V$_{3}$MoCo$_{3}$Al (P-6m2, No. 187); DFT (r2SCAN); DOS within ~0.2 eV of E$_{F}$ 1.073 states/eV per atom
NiAuAg$_{3}$In (P-6m2, No. 187); hybrid DFT (HSE06); theoretical band-gap energy 0.00 eV
tetradymite-type Bi$_{2}$Se$_{2}$Te; mBJ; electron effective mass m* 0.18 mₑ
InAl$_{5}$As$_{5}$Sb (Cm, No. 8); DFT (PBEsol); theoretical lowest direct band-gap energy E$_{dir}$ 0.914 eV
Co$_{5}$Al$_{6}$ (Immm, No. 71), +1.6% uniaxial strain parallel to [100]; DFT (r2SCAN); volume per atom 12.3 A^3/atom
ReFe$_{5}$Ni (R3m, No. 160); DFT (r2SCAN) (remark: doubtful); E$_{form}$ 0.11 eV per atom
Sc$_{2}$BiSbO$_{8}$ (Cmmm, No. 65); DFT (PBEsol); min. optical phonon freq. at Γ (imag. as negative) 103.4 cm^-1
B$_{4}$BiAsSb$_{2}$ (Amm2, No. 38), ε$_{biax}$ = +1.6% in the (001) plane, all other strains zero; DFT-LDA; theoretical lowest direct band-gap energy E$_{dir}$ 0.392 eV
TaNbAsBi (Cm); DFT (r2SCAN); theoretical density 11.50 g cm⁻³; average nearest-neighbor distance ⟨d$_{NN}$⟩ 2.674 angstrom; a 12.58 angstrom; lattice parameter b 3.616 angstrom; c 7.364 angstrom; interaxial angle β in the conventional cell 105.9 °
TaCo$_{4}$Au (F-43m, No. 216); DFT-LDA; DOS within ~0.2 eV of E$_{F}$ 1.444 states/eV per atom; spin polarisation near the Fermi level -57.08 %; maximum atom-resolved spin moment 0.643 μ_B
RhBO$_{3}$ (R-3c, No. 167); DFT (r2SCAN); theoretical lowest direct band-gap energy E$_{dir}$ 1.637 eV
Pb$_{6}$S$_{2}$SeTe$_{3}$ (C2/m, No. 12), biaxial ε$_{∥}$ = +1.5%, (001) plane; MN12-SX (remark: doubtful); index of refraction n for 589 nm light 5.647
CrGa (Pm-3m, No. 221), -1.6% uniaxial strain parallel to [111]; DFT (r2SCAN); total magnetic moment per atom 0.00 μB per atom
Mg2CdZnS4 (Cm), at 3 GPa; DFT (r2SCAN); theoretical lowest direct band-gap energy E$_{dir}$ 2.801 eV
PdPbS$_{2}$Te (C2/m, No. 12); OFR2; electron effective mass m* 0.61 mₑ
MgCdSeTe (R3m, No. 160), biaxial ε$_{∥}$ = +2%, (10-10) plane; GW (G0W0@r²SCAN); theoretical band-gap energy 1.94 eV
Ni2InBi3 (Amm2); SOGGA (remark: doubtful: it includes the strain energy of another functional's geometry); E$_{form}$ 0.07 eV per atom
Ti$_{4}$Ir$_{2}$Co$_{4}$NiPtAl$_{4}$ (I-42m, No. 121); DFT (PBEsol); volume per atom 13.0 A^3/atom
cubic perovskite BaNbO$_{3}$, under an applied pressure of 6 GPa; DFT (r2SCAN); a 4.058 angstrom; theoretical density 6.912 g cm⁻³; average nearest-neighbor distance ⟨d$_{NN}$⟩ 2.197 angstrom; shortest Ba–X distance (X in the first shell) 2.870 angstrom; largest Ba–ligand distance in the first coordination shell 2.870 angstrom; relative change in volume ΔV/V$_{0}$ -2.994 %; vs expt.: BaNbO3 (Pm-3m) at ambient pressure: a = 4.039 Å (diffraction)
Zr$_{3}$NbMg$_{2}$C$_{2}$ (P3m1, No. 156), P3m1 site ordering, fraction of unlike pairs = 17%; MACE-MPA-0 (machine-learned potential); volume per atom 18.2 A^3/atom
NaC$_{9}$H$_{7}$O$_{7}$ (P-1, No. 2), -1% uniaxial strain parallel to [001]; DFT (r2SCAN) (remark: doubtful: two programs disagree under PBEsol); lattice parameter b 7.092 angstrom; largest O–ligand distance in the first coordination shell 1.474 angstrom; vs expt.: NaC9H7O7 (P-1): a = 7.053, b = 7.124, c = 10.566 Å (single crystal, 296 K, single-crystal X-ray diffraction, on the paper's own axes)
WAu$_{4}$ (I4/m, No. 87); r²SCAN+rVV10; E$_{form}$ 0.44 eV per atom
tetragonal CrRhPd6 (P4/mmm, #123); MS-PBEl (remark: doubtful); DOS within ~0.4 eV of E$_{F}$ 1.325 states/eV per atom; maximum atom-resolved spin moment 3.171 μ_B
CaLaPTe (R3m, No. 160); DFT (PBEsol); electron effective mass m* 0.36 mₑ